First-principles data

Calculations on rhombohedral Mg₇Dy₁₃Co₄ intermetallic (R3m, no. 160) with PBE yield a volume per atom of 25.2 Å³/atom. With PBE, we obtain for Co2PtPd (Cmmm) (+1% uniaxial strain along [001]) a volume per atom of 13.4 Å³/atom. Calculations on monoclinic Cd₃S₂Se (P2/m, no. 10) (-0.8% biaxial strain in the (001) plane) with PET-MAD-S 1.6 (machine-learned potential) yield a volume per atom of 20.9 Å³/atom. With PBEsol, we obtain for hexagonal cadmium sulfide a volume per atom of 24.8 Å³/atom. In experiments on CdS (P63mc), the volume is 25.12 Å³/atom (diffraction). With PBEsol, we obtain for cubic Cu₃SbTe₄ (Pm3̄m, no. 221) a volume per atom of 22.9 Å³/atom. With PBE, we obtain for tetragonal CoCuAl₃ intermetallic (I4mm, no. 107) (-2% biaxial strain in the (001) plane) a volume per atom of 13.3 Å³/atom. With PBE, we obtain for TbNi2Sb2 (P4/nmm) a volume per atom of 19.5 Å³/atom. With GFN1-xTB (tight binding), we obtain for Ge3Si13 (Cm) a volume per atom of 22.4 Å³/atom. With PBEsol, we obtain for triclinic ordered AgMg₀.₅Hg₀.₅AsS₃ (P1, no. 1) (-1.5% uniaxial strain along [100]) a volume per atom of 20.8 Å³/atom. Calculations on tetragonal ordered Ba₀.₅Ca₀.₅TiO₃ (P4/mmm, no. 123) with PBE yield a volume per atom of 12.4 Å³/atom. With PBEsol, we obtain for BeZnSe2 (P3m1) a volume per atom of 19.6 Å³/atom. With PBEsol, we obtain for TaNb3N4 (Pmm2) a volume per atom of 10.4 Å³/atom. With PBE+U, we obtain for monoclinic ordered Ta₀.₇₅Nb₀.₂₅VO₅ (Pm, no. 6) a volume per atom of 17.1 Å³/atom. Calculations on Ca2PbHf3O9 (P4/mmm) (at 4 GPa) with MACE-MPA-0 (machine-learned potential) yield a volume per atom of 13.7 Å³/atom. With PBE, we obtain for tetragonal ordered SrZr₀.₅Ti₀.₅O₃ (I4/m, no. 87) a volume per atom of 13.3 Å³/atom. Calculations on KBiHf2O6 (I-42m) with MACE-MPA-0 (machine-learned potential) yield a volume per atom of 13.8 Å³/atom.